Computed values

intermetallic Au2Ag6Bi in Immm, orthorhombic, under an applied pressure of 3 GPa by r²SCAN → atomic volume 18 Å³/atom
potassium nickel palladium sulfide (K4NiPdS4) in C2/m, monoclinic by HSE06 → atomic volume 24 Å³/atom
intermetallic Y2CuZn4Ga3 in P-4m2, tetragonal, (100) biaxial strain, ε = -2% by PBEsol → atomic volume 17 Å³/atom
intermetallic Ni3AuCu2Sn2 in Amm2, orthorhombic, ε_[001] = +2%, uniaxial by r²SCAN → atomic volume 14 Å³/atom
L10 CoPt in P4/mmm, +1.5% biaxial strain in the (001) plane by rSCAN → atomic volume 14 Å³/atom [observed: unstrained CoPt (P4/mmm): volume = 13.34 Å³/atom (diffraction)]
C4H7BrINS2 in Cc by r²SCAN → atomic volume 15 Å³/atom [observed: volume = 14.56 Å³/atom (293 K, diffraction)]
Pd4Cu2InGa in I4/mmm by PET-OMat-S (machine-learned potential) → atomic volume 15 Å³/atom
intermetallic IrCoRhAl4 in Amm2, orthorhombic, (001) biaxial strain, ε = +1% by PBEsol → atomic volume 14 Å³/atom
uranium iridium antimonide (UIrSb) in F-43m, cubic by BEEF-vdW → atomic volume 24 Å³/atom
C8H20Cl4Se2Sn in P2_1/c, monoclinic, under an applied pressure of 2 GPa by r²SCAN+D3(BJ) → atomic volume 10 Å³/atom [observed: C8H20Cl4Se2Sn (P21/c) at ambient pressure: volume = 11.92 Å³/atom (120 K, diffraction)]
W2NbS5Te in Cm, monoclinic by rev-vdW-DF2 → atomic volume 20 Å³/atom
scheelite-type yttrium orthovanadate, (100) biaxial strain, ε = +2.4% by HSE06 → atomic volume 12 Å³/atom [observed: unstrained YVO4 (I41/amd): volume = 13.28 Å³/atom (diffraction)]
calcium ruthenium arsenide (CaRuAs) in P4/nmm, tetragonal by rVV10 → atomic volume 21 Å³/atom
CO2 in Pa-3 by r²SCAN+D4 → atomic volume 14 Å³/atom [observed: volume = 14.82 Å³/atom (150 K, diffraction)]
silver niobium oxide in R-3, rhombohedral by PBEsol → atomic volume 13 Å³/atom [observed: AgNbO3 (Pbcm): volume = 12.15 Å³/atom (292 K, diffraction)]
BaHfSb2O8 in C2/m by r²SCAN → atomic volume 17 Å³/atom
CSi7 in P-4m2 by GFN1-xTB (tight binding) → atomic volume 19 Å³/atom
intermetallic ZrCu2Sn in P6_3/mmc, hexagonal, (0001) biaxial strain, ε = -3.6% by r²SCAN → atomic volume 16 Å³/atom
sodium magnesium mercury fluoride (Na2MgHgF6) in R3, rhombohedral, R3 ordered phase, 50% dissimilar pairs by HSE06 → atomic volume 13 Å³/atom
MgY2Se4 in C2 by r²SCAN → atomic volume 33 Å³/atom
C6I6 in P21/c, -2.25% biaxial strain in the (001) plane by r²SCAN+D3(BJ) → atomic volume 25 Å³/atom [observed: unstrained C6I6 (P21/c): volume = 25.07 Å³/atom (100 K, diffraction)]
InZnPS in R3m, rhombohedral by r²SCAN → atomic volume 23 Å³/atom
intermetallic La12Zn3Al in P4/mmm, tetragonal by PET-OMat-S (machine-learned potential) → atomic volume 31 Å³/atom
SnCa6SiO2 in P4/mmm, tetragonal, (110) biaxial strain, ε = -2.4% by SevenNet-l3i5 (machine-learned potential) → atomic volume 21 Å³/atom
pyrite-type lead(IV) oxide, ε_[111] = +2%, uniaxial by GAM → atomic volume 14 Å³/atom [observed: unstrained PbO2 (P42/mnm): volume = 13.88 Å³/atom (diffraction)]
Ca2MnO4 in I4/mmm by PBEsol (remark: not the ground state) → atomic volume 11 Å³/atom
intermetallic MoRu2 in C2/m, monoclinic, ε_[100] = +1%, uniaxial by PET-OMat-S (machine-learned potential) → atomic volume 14 Å³/atom
intermetallic Ba4PtNi in C2/m, monoclinic by r²SCAN+rVV10 → atomic volume 43 Å³/atom
intermetallic Ti3Ga4 in Immm, orthorhombic, ε_[100] = -1%, uniaxial by PET-OMAD-S (machine-learned potential) → atomic volume 15 Å³/atom
intermetallic Nb5Ir in C2/m, monoclinic by HISS → atomic volume 17 Å³/atom
GaIn3N2Sb2 in Pm, +1.2% uniaxial strain along [001] by r²SCAN → atomic volume 21 Å³/atom
Ta3NbW2Ag2 in Pmm2 by HSE06 → atomic volume 17 Å³/atom